Formula	Symmetry	System	experimental value	Functional	Remark	Atomic volume [Å^3/atom]
spinel trinickel tetraselenide	-	-	Ni3Se4 (C2/m): volume 16.79 Å³/atom (diffraction)	hybrid DFT (HSE06)	-	17
C28H12F4N4O2S2	P-1	-	volume 11.58 Å³/atom (298 K, diffraction)	r2SCAN+D3(BJ)-ATM	-	11
NbW7	P4/mmm	at a pressure of 12 GPa	-	SevenNet-0 (machine-learned potential)	-	16
C4H7BrINS2	Cc	at a pressure of 3 GPa	C4H7BrINS2 (Cc) at ambient pressure: volume 14.56 Å³/atom (293 K, diffraction)	r2SCAN+D3(BJ)	-	12
Fe2NiSi	P4/mmm	-	-	MS1	-	11
Y5AsSe4	Immm	-	-	DFT (r2SCAN)	-	24
Ni3N2	R-3c	-	-	DFT (PBEsol)	-	9
Ba2SrScO6	Fm-3m	-	-	DFT (PBEsol)	-	17
Pt5AlGe	P4/mmm	-	-	DFT (r2SCAN)	-	16
Cu2CdGeSe2Te2	C2	-	-	DFT (PBEsol)	-	25
WNi2Si3	Pmc21	-	-	PET-OMAD-S (machine-learned potential)	-	13
Ba4Zr3TiO12	P4/mmm	at a pressure of 2 GPa	-	DFT (PBEsol)	-	14
AlGaSb2O8	Cm	-	-	MACE-MPA-0 (machine-learned potential)	-	12
VFeCoGa	F-43m	uniaxially strained by +1.6% along [001]	-	DFT (r2SCAN)	doubtful	12
Ca2In	Pnma	(001) in-plane biaxial strain of +1%	unstrained Ca2In (Pnma): volume 32.53 Å³/atom (diffraction)	optB88-vdW	-	32
La2Ir3PdSi4	P-4m2	-	-	hybrid DFT (HSE06)	-	18
HfTiCu	P4/nmm	-	-	DFT (PBEsol)	-	16
CoNiCuAl	P4mm	-	-	DFT (PBEsol)	-	11
Fe2Au5Si	Pbam	-	-	PET-OMat-S (machine-learned potential)	not the ground state	16
L21 Co2FeGe	-	-	-	DFT (r2SCAN)	-	12
Se2Cl	C2/m	-	-	rev-vdW-DF2	-	26
SrCaCuP2	Cmc21	-	-	DFT (PBEsol)	-	22
Ta	Im-3m	-	volume 18.06 Å³/atom (diffraction)	DFT-LDA	-	17
Fe5Co2Ni	I4/mmm	-	-	DFT (PBEsol)	-	11